Q: What does GGA-PBEsol give for Br1 Cl1 Sr1 (Cmmm, no. 65)?
A: The electron effective mass is 0.39 electron masses.

Task: estimate the GW (G0W0@r2SCAN) result for C9H11NO3 (P1).
Answer: calculated smallest direct gap 6.077 eV

Q: What does MACE-MPA-0 (machine-learned potential) give for Al1 Ca4 Co2 Ga1 Ir2 (C2, no. 5) (remark: without LO-TO splitting)?
A: The highest zone-center phonon is 299 cm⁻¹.

Task: estimate the GGA-PBEsol result for MgZn3Se4 (Cm).
Answer: volume 23 Å³ per atom

Task: estimate the rVV10 result for molybdenum(VI) oxide (MoO<sub>3</sub>) (Cmcm, no. 63).
Answer: lattice constant a 3.790 Å, lattice constant c 3.766 Å, density 4.651 g/cm³ and mean distance to the nearest neighbour 1.811 Å
In experiments on MoO3 (molybdite, Pnma), the density is 4.71 g/cm³ (299 K, X-ray density).

Q: What does HSE give for Au1 Zn5 (Cmmm, no. 65)?
A: The density of states within about 0.2 eV of the Fermi level is 0.219 states/eV per atom.

Q: What does r2SCAN+D3(BJ) give for Mo1 Nb2 S8 Ta1 (Pmm2, no. 25) (+1% uniaxial strain parallel to [100])?
A: The density of states within about 0.4 eV of the Fermi level is 0.539 states/eV per atom, the energy relative to the unstrained cell is 0.997 meV/atom and the uniaxial stress, positive in tension is 1.745 GPa.

Task: estimate the GGA-PBEsol result for Al1 F6 Tl1 (R-3, no. 148).
Answer: electron effective mass 0.66 electron masses

Task: estimate the GGA-PBEsol result for Al5 Ru1 Ti1 (P4/mmm, no. 123) (-3% (001) biaxial strain, out-of-plane dimension fixed).
Answer: density of states within about 0.2 eV of the Fermi level 0.371 states/eV per atom, energy relative to the unstrained cell 26.47 meV/atom and mean in-plane stress, positive in tension -9.331 GPa

Q: What does LAK give for Ga2 S1 Se1 Te1 (Cc, no. 9) (sheared by +4.5% between the [010] and [001] axes)?
A: The median energy of the optical transitions is 5.500 eV, the energy relative to the unstrained cell is 3.846 meV/atom and the shear stress is 1.010 GPa.

Q: What does GGA-PBEsol give for Ge1 Mg3 P6 Si2 (C2, no. 5) (remark: doubtful)?
A: The hole mass (harmonic mean over directions) is 0.752 m_e.

Task: estimate the SevenNet-l3i5 (machine-learned potential) result for Cr6 Ga1 P1 (Pm-3, no. 200).
Answer: volume 12 Å³ per atom

Q: What does HSEsol+SOC give for Co1 Pd2 Pt1 Si5 (P3m1, no. 156) (ε = +3% along [0001], all other strain components zero)?
A: The density of states within about 0.2 eV of the Fermi level is 0.272 states/eV per atom, the energy relative to the unstrained cell is 9.577 meV/atom and the uniaxial stress, positive in tension is 6.588 GPa.

Q: What does GGA-PBEsol give for simple cubic bismuth?
A: The density of states within about 0.2 eV of the Fermi level is 0.537 states/eV per atom and the mean Fermi velocity is 17.16 10⁵ m/s.

Task: estimate the PBEsol+DMFT result for δ-Al<sub>3</sub>Ni<sub>2</sub> (sheared by +0.75% between the [1-100] and [0001] axes).
Answer: largest lasting moment of a d shell in the paramagnet 0.032 μB, largest instantaneous moment of a d shell 0.937 μB and mass enhancement of the quasiparticles 1.101

Task: estimate the HSE result for Fe1 O1 Pd1 Te1 (Pmmn, no. 59) (↑↓↑↓ spin order).
Answer: largest spin moment on one atom 3.750 μB

Task: estimate the rev-vdW-DF2 result for MgPdGa (P21/c).
Answer: calculated band gap 0.0 eV

Task: estimate the revTPSS result for Sc4BSb2 (I4/mmm).
Answer: formation energy -0.8 eV per atom

Q: What does r2SCAN+D3(BJ) give for niobium monosulfide (NbS) (P-6m2, no. 187) (+0.75% uniaxial strain parallel to [1-100])?
A: The volume is 15 Å³ per atom.
In the lab, unstrained NbS (P-6m2) shows a volume of 15.55 Å³/atom (diffraction).

Q: What does PET-OMAD-S (machine-learned potential) give for Al1 Au3 O6 (C2/m, no. 12) (-0.5% uniaxial strain parallel to [010])?
A: The volume is 12 Å³ per atom.

Q: What does SevenNet-0 (machine-learned potential) give for As1 Ba1 H1 Mg1 (P4/nmm, no. 129)?
A: The lowest optical phonon at the zone centre (negative if imaginary) is 62.35 cm⁻¹.

Task: estimate the GGA-PBEsol result for Hf1 Mo4 O16 Zr1 (C2, no. 5).
Answer: volume 13 Å³ per atom

Q: What does r²SCAN give for IrRhCoCu (P3m1) (spins parallel)?
A: The density of states within about 0.4 eV of the Fermi level is 0.755 states/eV per atom, the spin polarisation near the Fermi level is -11.27 % and the largest spin moment on one atom is 2.109 μB.

Task: estimate the vdW-DF-cx result for Hf1 O2 Se2 Zr1 (Pmm2, no. 25) (2.5 GPa).
Answer: volume 19 Å³ per atom